Computed values

Formula & Symmetry & Case & Method & Remark & Result & experimental value \\
\hline
orthorhombic CeFe2CP & Cmcm, No. 63 & - & DFT-r2SCAN & - & formation energy per atom -0.6 eV atom⁻¹ & - \\
orthorhombic Cu$_2$GeS$_3$ (copper germanium sulphide) & #36 & - & DFT-r2SCAN & - & ρ$_{calc}$ 4.48 g/cm³; signed distance to the hull of all other phases (positive above) 16 meV/atom; E$_{coh}$ per atom 3.82 eV atom⁻¹ & Cu2GeS3 (α, tetragonal): density = 4.46 g/cm³ (experimental) \\
orthorhombic BaY$_2$ZnO$_5$ & #62 & - & DFT-r2SCAN & - & calculated electronic band gap 3.7 eV & - \\
trigonal SrBrCl & #156 & - & r2SCAN+rVV10 & - & formation energy per atom -2.6 eV atom⁻¹ & - \\
CrO(OH) & Pmn21 & - & DFT-r2SCAN & - & ρ$_{calc}$ 4.53 g/cm³; signed distance to the hull of all other phases (positive above) -19 meV/atom; E$_{coh}$ per atom 4.81 eV atom⁻¹ & CrO(OH) (bracewellite, Pnma): density = 4.47 g/cm³ (single crystal) \\
tetragonal CsNi$_8$Bi$_8$ & #89 & - & r2SCAN+rVV10 & - & ρ$_{calc}$ 9.32 g/cm³; signed distance to the hull of all other phases (positive above) 41 meV/atom; E$_{coh}$ per atom 3.58 eV atom⁻¹; DOS at the Fermi level 0.61 per eV per atom & - \\
breithauptite (nickel monoantimonide) & - & - & r2SCAN+rVV10 & - & ρ$_{calc}$ 8.85 g/cm³; signed distance to the hull of all other phases (positive above) -81 meV/atom; E$_{coh}$ per atom 4.13 eV atom⁻¹; DOS at the Fermi level 0.42 per eV per atom & density = 8.74 g/cm³ (hexagonal, 298 K) \\
orthorhombic NaMg$_2$OsH$_5$ & #36 & - & DFT-r2SCAN & - & ρ$_{calc}$ 3.67 g/cm³; E$_{coh}$ per atom 2.97 eV atom⁻¹ & - \\
monoclinic CuNbO$_3$ & #12 & gap: HSE06, wavelength: 589, thickness: 500 & r2SCAN with independent particles and HSE06's gap, at 589 nm & - & refractive index n at 589 nm (below the direct band gap) 2.60; birefringence Δn at 589 nm for a photon energy below the direct gap 0.297 & - \\
manganese germanium phosphide chalcopyrite & - & - & DFT-r2SCAN & - & formation energy per atom -0.3 eV atom⁻¹ & - \\
triclinic TlFeSbCl$_6$ & #2 & - & r2SCAN+rVV10 & the magnetic order is undecided & total magnetic moment per atom 0.4 μB/atom & - \\
monoclinic Co$_3$(SeO$_4$)(OH)$_5$ & #8 & - & r2SCAN+U & - & ρ$_{calc}$ 3.90 g/cm³ & - \\
rhombohedral NiSnO$_3$ (nickel(II) stannate) & #148 & - & DFT-r2SCAN & - & formation energy per atom -1.5 eV atom⁻¹ & - \\
orthorhombic Tl$_3$TaS$_4$ & #31 & - & DFT-PBE & - & ρ$_{calc}$ 5.50 g/cm³; signed distance to the hull of all other phases (positive above) 22 meV/atom; E$_{coh}$ per atom 3.97 eV atom⁻¹ & - \\
BiAsO4 & I41/amd & - & r2SCAN+rVV10 & - & V/N 14 A^3/atom & BiAsO4 (P21/c): volume = 13.35 Å³/atom (diffraction) \\
monoclinic LiGa$_2$IBr$_6$ & #4 & - & r2SCAN+rVV10 & - & calculated E$_g$^dir 3.58 eV & - \\